## (11-20)-oriented AlInPSb surface [P3m1], t_film = 4.3 Å
DFT (PBE) results
computed E_gap: 1.54 eV

## PbSe [Cmcm], sheet, 1 layer
WC results
computed E_gap: 1.29 eV
measured: bulk PbSe (phase not stated): band gap 0.27 eV (bulk)

## cubic perovskite O3SrTi
GW (G₀W₀@PBE) results
computed E_gap: 3.49 eV
measured: band gap 3.25 eV (perovskite, ellipsometry)

## (11-20)-oriented BiKS2 surface [R-3m], t_film = 10.2 Å
DFT (LDA) results
computed E_gap: 1.10 eV
measured: BiKS2 (R-3m): optical gap 1.55 eV (at room temperature, by diffuse reflectance, on a powder)

## (100)-oriented As2CuGd surface [P4/nmm], t_film = 5.9 Å
DFT (PBE) results
computed E_gap: 0.00 eV

## (100)-oriented MgNbO6Ta surface [P-421m], t_film = 9.5 Å
DFT (PBEsol) results
computed E_gap: 2.88 eV

## Cs4S3SnTe [R3m]
hybrid DFT (HSE06) results
computed E_gap: 2.81 eV

## Al2TeSe [R3m], sheet, 1 layer
r2SCAN+rVV10 results
computed E_gap: 1.84 eV

## ZrSnS4 [P2/m], sheet, 4 layers
DFT (LDA) results
computed E_gap: 0.00 eV

## Nb4S2Te5Se, sheet
DFT (PBEsol) results
computed E_gap: 0.00 eV

## (11-20)-oriented HgTe2Zn surface [R3m], t_film = 9.1 Å
PBE+D3(BJ) results
computed E_gap: 1.04 eV

## (100)-oriented anti-Ruddlesden-Popper Ca4OP2 surface, t_film = 6.7 Å
hybrid DFT (HSE06) results
remark: doubtful: the step to a band edge, which was taken from another method's bands, may not hold here
computed E_gap: 0.19 eV

## Ta2TeS3, sheet
hybrid DFT (HSE06) results
computed E_gap: 0.00 eV

## (010)-oriented Au2O3 surface [Fdd2], t_film = 9.6 Å
DFT (PBE) results
computed E_gap: 0.27 eV

## AlGaO3 [Pm]
GW (G₀W₀@PBEsol) results
computed E_gap: 4.94 eV
measured: AlGaO3 (alloy, R-3c): band gap 6.45 eV (film, XPS energy-loss onset)

## 2H-WS2 [P63/mmc]
HSE06@PBE results
computed E_gap: 1.46 eV
measured: band gap 1.32 eV (indirect, bulk)